Computed values

NiV2 (Fmmm), (010) plane strained biaxially by -1% by r2SCAN -> a-axis lattice constant 3.205 Å, unit cell dimension b 3.884 Å, unit cell dimension c 11.59 Å, calculated density 7.391 g/cc, mean nearest-neighbour (NN) spacing 2.467 Å, shortest V nearest-neighbour distance 2.467 Å
AlV5 (Cmmm) by r2SCAN -> a-axis lattice constant 4.320 Å, unit cell dimension b 12.37 Å, unit cell dimension c 3.048 Å, calculated density 5.744 g/cc, mean nearest-neighbour (NN) spacing 2.515 Å
Zn2Mg5O7 (I4/mmm), P = 5 GPa by r2SCAN -> a-axis lattice constant 2.959 Å, unit cell dimension c 29.26 Å, calculated density 4.721 g/cc, mean nearest-neighbour (NN) spacing 2.080 Å, shortest Zn nearest-neighbour distance 2.093 Å, longest Zn bond length in the first coordination shell 2.116 Å
NiAs-type NbS (P63/mmc), started as NiAs type by PBEsol -> a-axis lattice constant 3.253 Å, unit cell dimension c 6.600 Å, calculated density 6.860 g/cc, mean nearest-neighbour (NN) spacing 2.500 Å, smallest separation between any niobium atom and another atom 2.500 Å; vs expt.: a = 3.32, c = 6.46 Å (NiAs type)
GaCuRhCa2 (Imm2) by r2SCAN -> a-axis lattice constant 4.174 Å, unit cell dimension b 9.017 Å, unit cell dimension c 5.452 Å, calculated density 5.121 g/cc, mean nearest-neighbour (NN) spacing 2.713 Å
Ag2MgGeTe4 (I-42m) by HSE06 -> a-axis lattice constant 6.341 Å, unit cell dimension c 12.78 Å, calculated density 5.319 g/cc, mean nearest-neighbour (NN) spacing 2.683 Å
AuNaH2 (R-3m) by HSE06 -> a-axis lattice constant 3.730 Å, unit cell dimension c 15.11 Å, calculated density 6.073 g/cc, mean nearest-neighbour (NN) spacing 1.812 Å
Mg2SiO4 (P-3m1), -1.2% uniaxial strain along [1-100] by r2SCAN -> a-axis lattice constant 5.893 Å, unit cell dimension c 4.783 Å, calculated density 3.220 g/cc, mean nearest-neighbour (NN) spacing 1.764 Å, shortest O nearest-neighbour distance 1.615 Å, longest O bond length in the first coordination shell 1.654 Å; vs expt.: unstrained Mg2SiO4 (olivine, Pnma): density = 3.27 g/cm³
Ni2SrSi2N (Fmmm) by r2SCAN -> a-axis lattice constant 5.423 Å, unit cell dimension b 5.425 Å, unit cell dimension c 11.80 Å, calculated density 5.267 g/cc, mean nearest-neighbour (NN) spacing 2.074 Å, mean Ni–neighbor distance (4 nearest neighbors) 2.273 Å
AlCr2B (P63/mmc) by r2SCAN -> a-axis lattice constant 2.869 Å, unit cell dimension c 12.61 Å, calculated density 5.237 g/cc, mean nearest-neighbour (NN) spacing 2.156 Å
Zn2Cd2S3Te (R3m), (0001) plane strained biaxially by -2% by r2SCAN -> a-axis lattice constant 3.994 Å, unit cell dimension c 41.41 Å, calculated density 5.045 g/cc, mean nearest-neighbour (NN) spacing 2.432 Å, shortest S nearest-neighbour distance 2.319 Å, longest S bond length in the first coordination shell 2.512 Å
changchengite (BiIrS) by r2SCAN -> a-axis lattice constant 6.185 Å, calculated density 12.16 g/cc, mean nearest-neighbour (NN) spacing 2.523 Å; vs expt.: a = 6.143 Å (pyrite type, 298 K, ordered), density = 12.41 g/cm³ (pyrite type, 298 K, ordered, X-ray density)
BiGa2SbO8 (Cmmm) by r2SCAN -> a-axis lattice constant 6.463 Å, unit cell dimension b 6.634 Å, unit cell dimension c 6.288 Å, calculated density 7.369 g/cc, mean nearest-neighbour (NN) spacing 1.991 Å
IrTaSi (F-43m), -3% axial strain in the [111] direction by r2SCAN -> a-axis lattice constant 5.898 Å, calculated density 13.01 g/cc, mean nearest-neighbour (NN) spacing 2.511 Å, shortest Ta nearest-neighbour distance 2.523 Å, longest Ta bond length in the first coordination shell 2.564 Å, average transverse strain 0.873 %
NiCuMoTi3 (I4/mmm), (110) plane strained biaxially by +1% by r2SCAN -> a-axis lattice constant 4.424 Å, unit cell dimension c 17.91 Å, calculated density 6.859 g/cc, mean nearest-neighbour (NN) spacing 2.639 Å, shortest Cu nearest-neighbour distance 2.643 Å, longest Cu bond length in the first coordination shell 3.164 Å
BaCa2SeO6 (R-3) by r2SCAN -> a-axis lattice constant 5.980 Å, unit cell dimension c 13.79 Å, calculated density 4.578 g/cc, mean nearest-neighbour (NN) spacing 2.002 Å, shortest Se nearest-neighbour distance 1.818 Å, longest Se bond length in the first coordination shell 1.818 Å
Cu3Ag2Ir (P2/m) by r2SCAN -> a-axis lattice constant 4.507 Å, unit cell dimension b 2.733 Å, unit cell dimension c 6.792 Å, calculated density 11.98 g/cc, mean nearest-neighbour (NN) spacing 2.572 Å, cell angle beta (conventional cell) 97.51 deg
PbAg2S3 (Cmc21) by r2SCAN -> a-axis lattice constant 12.52 Å, unit cell dimension b 7.182 Å, unit cell dimension c 6.806 Å, calculated density 5.635 g/cc, mean nearest-neighbour (NN) spacing 2.520 Å, mean Pb–neighbor distance (4 nearest neighbors) 2.561 Å
AlZn3Sr2 (Cm) by PBEsol -> a-axis lattice constant 10.81 Å, unit cell dimension b 4.635 Å, unit cell dimension c 7.685 Å, calculated density 4.763 g/cc, mean nearest-neighbour (NN) spacing 2.843 Å, cell angle beta (conventional cell) 133.8 deg
1T-SnSe2 (P-3m1) by r2SCAN+D3(BJ) -> a-axis lattice constant 3.825 Å, unit cell dimension c 6.230 Å, calculated density 5.820 g/cc, mean nearest-neighbour (NN) spacing 2.712 Å, mean Sn–neighbor distance (6 nearest neighbors) 2.712 Å; vs expt.: a = 3.811, c = 6.137 Å (powder X-ray diffraction), density = 6.01 g/cm³ (trigonal)
SrBaF2 (C2/m) by r2SCAN -> a-axis lattice constant 7.716 Å, unit cell dimension b 4.448 Å, unit cell dimension c 7.103 Å, calculated density 3.845 g/cc, mean nearest-neighbour (NN) spacing 2.502 Å, mean Sr–neighbor distance (2 nearest neighbors) 2.431 Å
In2ScYN4 (P4mm) by HSE06 -> a-axis lattice constant 3.326 Å, unit cell dimension c 9.228 Å, calculated density 6.824 g/cc, mean nearest-neighbour (NN) spacing 2.258 Å
PtSn2Zr2S10 (P-3m1), P = 1 GPa by r2SCAN+D3(BJ) -> a-axis lattice constant 3.624 Å, unit cell dimension c 28.09 Å, calculated density 4.863 g/cc, mean nearest-neighbour (NN) spacing 2.523 Å, shortest Sn nearest-neighbour distance 2.556 Å, longest Sn bond length in the first coordination shell 2.557 Å
GeSi3O8 (Cmmm) by r2SCAN -> a-axis lattice constant 5.973 Å, unit cell dimension b 6.019 Å, unit cell dimension c 5.445 Å, calculated density 4.834 g/cc, mean nearest-neighbour (NN) spacing 1.775 Å